Calculated properties

K2CuBiI6 (Fm-3m) / PBE / electron band mass 0.20 m_0
CO$_{4}$Ta$_{5}$ (R$\bar{3}$m), at 3 GPa / PBEsol / volume per atom 10.8 Å3/atom
In2PN (P3m1) / PBE / crystal density 5.433 g/cm^3 / mean NN distance 2.296 angstrom / a-axis lattice constant 3.875 angstrom / lattice parameter c 6.454 angstrom / average nearest-neighbor distance at the 4-coordinate N site 2.283 angstrom
C$_{2}$NbSi (P3m1) / optB86b-vdW / volume per atom 12.2 Å3/atom
HfNO$_{2}$Y (Pmma) / PBEsol / m$_{h}$* (harmonic average over directions) 0.489 m_0
O$_{6}$SnSr$_{2}$Ti (P4mm), in the Ba$_{2}$SnTiO$_{6}$ lattice / PBE / mean NN distance 2.119 angstrom / average nearest-neighbor distance at the 12-coordinate Sr site 2.932 angstrom
AgBiF$_{4}$ (Cmmm) / PET-MAD-S 1.6 (machine-learned potential) / lowest optical phonon frequency at Γ (imaginary shown as negative) -62.61 cm^-1
Al$_{2}$C$_{3}$Ti$_{5}$ (R$\bar{3}$m), +2% axial strain in the [1$\bar{1}$00] direction / PBE / calculated bandgap 0.00 eV
Bi$_{2}$FeO$_{6}$Ru (R3), -3% biaxial strain parallel to (0001) / PBE / largest on-site spin moment 3.670 μ_B / strain-induced change in total energy 15.77 meV per atom / mean in-plane stress (negative in compression) -6.454 GPa
CaAl2S4 (Fd-3m) / PBEsol / electron band mass 0.51 m_0
Cd$_{3}$STe$_{5}$Zn$_{3}$ (Pmmm) / PBE (remark: doubtful) / D(E) averaged from about 0.4 eV below to about 0.4 eV above E$_{F}$ 0.317 states/eV per atom
HfN$_{2}$Zr (Pmmn) / r²SCAN / D(E) averaged from about 0.2 eV below to about 0.2 eV above E$_{F}$ 0.258 states/eV per atom
Al2PSb (R3m) / PBEsol / ΔH$_{f}$ -0.27 eV/atom
GeO$_{6}$SiTi (P2), -2% biaxial strain parallel to (001) / r²SCAN / a-axis lattice constant 5.171 angstrom / b lattice parameter 5.812 angstrom / lattice parameter c 5.501 angstrom / crystal density 2.761 g/cm^3 / mean NN distance 1.670 angstrom / minimum distance from Si to its nearest neighbors 1.605 angstrom
Si$_{3}$Sn (P$\bar{4}$m2) / GFN1-xTB (tight binding) / volume per atom 24.1 Å3/atom
Ba$_{2}$O$_{6}$SnTi (Fm$\bar{3}$m) / PBE0 / calculated bandgap 4.98 eV
α-cristobalite SiO2 (P41212) / WC / volume per atom 13.0 Å3/atom; vs experiment: volume = 14.36 Å³/atom (301 K, diffraction)
GeSiO4 (C2221), +2% uniaxial strain along [001], other dimensions held / PBEsol / strain-induced change in total energy 0.784 meV per atom / axial stress under uniaxial loading (tensile positive) 0.926 GPa
Ga$_{2}$S$_{2}$Se$_{2}$Zn (Cmm2) / LDA (remark: without LO-TO splitting) / highest phonon wavenumber at q = 0 (without LO–TO splitting) 335 cm^-1
GaS$_{3}$Zr$_{2}$ (P$\bar{3}$m1), at 0.5 GPa / PBE / a-axis lattice constant 3.717 angstrom / lattice parameter c 9.905 angstrom / crystal density 4.881 g/cm^3 / mean NN distance 2.650 angstrom / average nearest-neighbor distance at the 12-coordinate Ga site 3.327 angstrom
GaInO$_{3}$ (R$\bar{3}$), +1% biaxial strain parallel to (0001) / PBE / a-axis lattice constant 5.351 angstrom / lattice parameter c 14.19 angstrom / crystal density 6.588 g/cm^3 / mean NN distance 2.021 angstrom / minimum distance from O to its nearest neighbors 1.991 angstrom / longest O–neighbour distance in the first coordination sphere 2.311 angstrom
Co1 Ni1 Pt1 Si6 (#156), 4.5 GPa / PBEsol / D(E) averaged from about 0.2 eV below to about 0.2 eV above E$_{F}$ 0.171 states/eV per atom
Ag$_{2}$BaPb (R$\bar{3}$m), -2% axial strain in the [0001] direction / PBE / calculated bandgap 0.00 eV
AuCoSn$_{8}$ (C222) / PET-OMat-S (machine-learned potential) / lowest optical phonon frequency at Γ (imaginary shown as negative) 40.12 cm^-1
Co$_{3}$Ni$_{2}$Si$_{10}$ (C2/m) / PBE / volume per atom 13.1 Å3/atom
GePb$_{5}$Sn$_{2}$ (P3m1), -0.75% axial strain in the [0001] direction / r²SCAN / D(E) averaged from about 0.4 eV below to about 0.4 eV above E$_{F}$ 0.236 states/eV per atom
Ga$_{3}$O$_{6}$Sc (Cm), +2.4% biaxial strain parallel to (001) / HSE06 / calculated bandgap 4.44 eV
GeMgO$_{6}$SiZn (R3), +3% biaxial strain parallel to (0001) / PBEsol / electron band mass 0.29 m_0
TaV2N3 (Cm) / MACE-MPA-0 (machine-learned potential) / bulk modulus B$_{0}$ 291 GPa
NbO$_{8}$ScSi$_{2}$ (I$\bar{4}$m2) / MACE-MPA-0 (machine-learned potential) / Hill-averaged shear modulus G$_{H}$ 86.53 GPa / modulus of elasticity (Hill average) 226.7 GPa / elastic stiffness constant C$_{11}$ 339.3 GPa / elastic stiffness constant C$_{12}$ 72.35 GPa / elastic stiffness constant C$_{13}$ 140.8 GPa / elastic stiffness constant C$_{33}$ 445.5 GPa
MoSe$_{2}$, free-standing 2D crystal, in-plane strain: +1%, biaxial / PBEsol / strain-induced change in total energy 2.636 meV per atom / average in-plane stress σ$_{2D}$ (+ tensile, − compressive) 1.387 N/m
TaPtSi (F-43m) / MS2 / D(E) averaged from about 0.2 eV below to about 0.2 eV above E$_{F}$ 1.124 states/eV per atom / mean Fermi velocity ⟨v$_{F}$⟩ 2.805 10⁵ m/s